First-principles data

1. (11-20)-oriented HfZr surface (P-6m2), 6.3-Å-thick slab: GGA-PBEsol work function Φ 3.2 eV
2. (0001)-oriented 4H-Ag surface, 7.1-Å-thick slab: PW91 average DOS within approximately ±0.2 eV of the Fermi level 0.292 states/eV per atom
3. MoPt2-type Ni2V: PW91 average DOS within approximately ±0.2 eV of the Fermi level 0.901 states/eV per atom, Fermi velocity averaged over the Fermi surface 3.338 10⁵ m/s
4. (010)-oriented Au3Pt surface (C2/m), 8.5-Å-thick slab: RPBE average DOS within approximately ±0.2 eV of the Fermi level 0.467 states/eV per atom
5. As3In4P (P-43m), germanium incorporated on the arsenic sublattice (Ge_As), 1 of 12 replaced: LAK (remark: doubtful: it includes the strain energy of another functional's geometry) energy of substitution 1.6 eV
6. Mg3O4Pb (I4mm): rev-vdW-DF2 hole effective mass m_h* harmonically averaged over directions 1.797 mₑ, highest zone-center phonon frequency of the computed cell 598.9 1/cm
7. W2SiGe3 (Amm2): GGA-PBE calculated band gap 0.0 eV
8. S4SnZr (P2/m), 2D form, 1L nanosheet: rVV10 ionization potential 6.7 eV
9. SSeW (P3m1), 2D form, 1L nanosheet: PET-OMat-S+D3(BJ) (machine-learned potential) cleavage energy E_cl 0.6 J/m²
10. InAl2GaAs3Sb (Cm): GGA-PBEsol compression modulus 61 GPa
11. (10-10)-oriented AuCuSb2 surface (P-3m1), 15.1-Å-thick slab: PET-MAD-S 1.6 (machine-learned potential) surface energy 0.4 J/m²
12. B2 CuPd (Pm-3m): LDA (remark: doubtful: it includes the strain energy of another functional's geometry) formation enthalpy -0.1 eV per atom [expt.: formation enthalpy = -25.3 kJ/mol, or -0.131 eV/atom]
13. HfN3TiZr (P3m1), molybdenum incorporated on the hafnium sublattice (Mo_Hf), 1 of 4 replaced: GGA-PBEsol cell parameter a 3.123 Å, lattice parameter c 7.622 Å, doped-site bond distance d_avg, averaged over the 6 nearest neighbours 2.237 Å, volumetric strain based on volume per atom -1.223 %
14. NbSe5V (Pm): PBE+D3(BJ) atomic volume 27 Å³/atom
15. 3R-S2Ta (R3m), 2D form, 2L: GGA-PBE average DOS within approximately ±0.2 eV of the Fermi level 0.727 states/eV per atom
16. (001)-oriented Al4Cu surface (Immm), 14.0-Å-thick slab: GGA-PBEsol average DOS within approximately ±0.2 eV of the Fermi level 0.428 states/eV per atom
17. As4Cu3Mg3 (P-43m), neutral magnesium vacancy (V_Mg), 40-site supercell, all Δμ = 0 relative to the elemental phases: GGA-PBE defect formation energy 1.1 eV
18. Pb5SSe4 (Immm): GGA-PBE wavenumber of the lowest-lying optical phonon at the Brillouin zone centre (negative if imaginary) -35.86 1/cm
19. N3Ta2V (P-6), hafnium incorporated on the tantalum sublattice (Hf_Ta) (6-fold site), Hf doping level: 25%: GGA-PBEsol average DOS within approximately ±0.4 eV of the Fermi level 0.188 states/eV per atom
20. (100)-oriented Au2Ti surface (I4/mmm), 8.5-Å-thick slab: GGA-PBEsol average DOS within approximately ±0.2 eV of the Fermi level 0.862 states/eV per atom, DOS spin polarization near E_F 35.39 %, largest local magnetic moment (spin contribution) 0.928 μ_B
21. stannite Cu2MnS4Sn, cadmium incorporated on the copper sublattice (Cd_Cu), 1 of 8 replaced: SevenNet-l3i5 (machine-learned potential) energy of substitution -0.3 eV
22. BiInSe3, 2D form: HSE06@PBE (remark: doubtful) ionization potential 6.1 eV
23. I2MgO6 (P3), 2D form, 1L nanosheet: PBE+D3(BJ) (remark: doubtful) electron affinity (EA) 5.8 eV
24. C5Hf4Zr (R-3m), neutral hafnium vacancy (V_Hf) (site 1 of 2), 30-site supercell, all Δμ = 0 relative to the elemental phases: GGA-PBE defect formation energy 9.4 eV
25. (101)-oriented Bi2O2Te surface (I4/mmm), 7.6-Å-thick slab: GGA-PBE ionization potential 4.1 eV
26. (110)-oriented Hg2LaMg surface (Fm-3m), 5.3-Å-thick slab: GGA-PBE work function Φ 3.6 eV
27. H4K2Pd (I4/mmm): GGA-PBEsol D_calc 2.495 g/cc, mean nearest-neighbor separation 1.979 Å, cell parameter a 5.760 Å, lattice parameter c 7.567 Å, mean K–neighbor distance (8 nearest neighbors) 2.807 Å
28. (11-20)-oriented Hg2STe surface (R3m), 8.8-Å-thick slab: LDA electron affinity (EA) 4.7 eV
29. O6PbSb2 (P-31m): GGA-PBE (remark: doubtful) D_calc 6.614 g/cc
30. Hf3Si3N8 (R3), C substituting for N (next to 3 Si), 1 in 16: GGA-PBE cell parameter a 9.327 Å, lattice parameter c 6.683 Å, doped-site bond distance d_avg, averaged over the 3 nearest neighbours 1.909 Å, volumetric strain based on volume per atom 1.225 %
31. Li2Pt (P6/mmm): r²SCAN (remark: doubtful: it includes the strain energy of another functional's geometry) formation enthalpy -0.5 eV per atom
32. AlAs3Ga2 (I-4m2), neutral gallium vacancy (V_Ga), calculated in a cell of 54 atoms: GGA-PBE mean outward displacement of first-shell atoms from the defect site -0.162 Å, largest displacement magnitude among host-lattice atoms 0.172 Å